Simulation summary

According to PBEsol+D3(BJ)-ATM, cubic SnCdF6 (#225) (remark: without LO-TO splitting) has a top zone-centre optical mode of 623 1/cm.

According to PBEsol, Ba2Zr2AsP (Imma) (remark: without LO-TO splitting) has a top zone-centre optical mode of 277 1/cm.

At the PBEsol level, cubic InCuCoTi (#216) (remark: without LO-TO splitting) shows a top zone-centre optical mode of 230 1/cm.

According to PBEsol, cubic MgO (magnesium monoxide) (#225) (remark: without LO-TO splitting) has a top zone-centre optical mode of 388 1/cm. Experiment gives it a highest zone-centre phonon of 396 cm⁻¹ (rocksalt, single crystal, 300 K, infrared spectroscopic ellipsometry).

According to rVV10, Sn3Ge2S10 (P-3m1) (remark: without LO-TO splitting) has a top zone-centre optical mode of 348 1/cm.

According to CHGNet 0.3.0 (machine-learned potential), GaIn3As4 (P-3m1) (+3% shear strain between [1-100] and [0001]) (remark: without LO-TO splitting) has a top zone-centre optical mode of 121 1/cm.

At the PET-MAD-S 1.6 (machine-learned potential) level, orthorhombic ZnBeS2 (#26) (remark: without LO-TO splitting) shows a top zone-centre optical mode of 587 1/cm.

At the PBEsol level, hexagonal Pt3Ru5 (#187) (remark: without LO-TO splitting) shows a top zone-centre optical mode of 272 1/cm.

According to LDA, hcp Al (P63/mmc) (+1.6% uniaxial strain along [0001]) (remark: without LO-TO splitting) has a top zone-centre optical mode of 303 1/cm.

At the r2SCAN level, cubic Fe4NbSc (#216) (remark: without LO-TO splitting) shows a top zone-centre optical mode of 366 1/cm.

According to HSE06, tetragonal CuGdOSe (#129) (uniaxially strained by +2.25% along [100], zero transverse strain) (remark: without LO-TO splitting) has a top zone-centre optical mode of 492 1/cm.

According to PBEsol, trigonal Al8Sc3Ba (#156) (remark: without LO-TO splitting) has a top zone-centre optical mode of 415 1/cm.

At the PBEsol level, tetragonal CoMoZrHf (#99) (remark: without LO-TO splitting) shows a top zone-centre optical mode of 209 1/cm.

According to PBEsol, rhombohedral Au8SF6 (#148) (remark: without LO-TO splitting) has a top zone-centre optical mode of 398 1/cm.

At the r2SCAN level, tetragonal Hg2Mg2Ca (#139) (at the lattice parameters of CaMg2Au2) (remark: without LO-TO splitting) shows a top zone-centre optical mode of 309 1/cm.

According to r2SCAN+rVV10, SnSTe (P-6m2) (on the lattice of TiSTe) (remark: without LO-TO splitting) has a top zone-centre optical mode of 342 1/cm.

According to r2SCAN, Si5GeSn4 (R3m) (at 4 GPa) (remark: without LO-TO splitting) has a top zone-centre optical mode of 485 1/cm.

According to PBEsol, monoclinic Hg4Mg2S3Se3 (#10) (remark: without LO-TO splitting) has a top zone-centre optical mode of 252 1/cm.

At the PET-MAD-S 1.6 (machine-learned potential) level, monoclinic In6SbAs5 (#8) (remark: without LO-TO splitting) shows a top zone-centre optical mode of 256 1/cm.

At the rVV10 level, monoclinic ZrSnS2Te2 (#8) (remark: without LO-TO splitting) shows a top zone-centre optical mode of 298 1/cm.

At the PET-OMat-S (machine-learned potential) level, monoclinic NiV2O6 (nickel(II) metavanadate) (#12) (remark: doubtful: it relaxed to a cell whose proportions differ from the given one's by over 8%; without LO-TO splitting) shows a top zone-centre optical mode of 968 1/cm.

At the HSE06 level, cubic GaCoPdSc (#216) (remark: not the ground state; without LO-TO splitting) shows a top zone-centre optical mode of 259 1/cm.

At the HSE06 level, Pt6SnPb5 (R32) (-2.25% biaxial strain in the (0001) plane) (remark: without LO-TO splitting) shows a top zone-centre optical mode of 176 1/cm.

At the r2SCAN level, hexagonal LuKPo2 (#194) (remark: without LO-TO splitting) shows a top zone-centre optical mode of 146 1/cm.

According to r2SCAN+D3(BJ), trigonal Bi4Sb2S3 (#164) (+2.25% equibiaxial strain in (0001), other strain components zero) (remark: without LO-TO splitting) has a top zone-centre optical mode of 209 1/cm.

According to PBEsol, rhombohedral ordered AlP0.5As0.25Sb0.25 (#160) ((0001)-plane biaxial strain: +1.5%) (remark: without LO-TO splitting) has a top zone-centre optical mode of 425 1/cm.

According to PBEsol, orthorhombic MoV3 (#71) (remark: without LO-TO splitting) has a top zone-centre optical mode of 294 1/cm.

According to PBEsol, Zr2PtNiGe2 (P-4m2) (remark: without LO-TO splitting) has a top zone-centre optical mode of 248 1/cm.

According to PET-OMat-S (machine-learned potential), ZrTa2C (Cmmm) (+2% biaxial strain in the (001) plane) (remark: without LO-TO splitting) has a top zone-centre optical mode of 684 1/cm.

At the PET-OMat-S (machine-learned potential) level, TaVMo2 (Cmmm) (remark: without LO-TO splitting) shows a top zone-centre optical mode of 254 1/cm.

At the PET-OMAD-S (machine-learned potential) level, tetragonal W4VTa3 (#123) (remark: without LO-TO splitting) shows a top zone-centre optical mode of 288 1/cm.

According to HSE06, Sc6AlN7 (Immm) (+1.6% biaxial strain in the (001) plane) (remark: without LO-TO splitting) has a top zone-centre optical mode of 717 1/cm.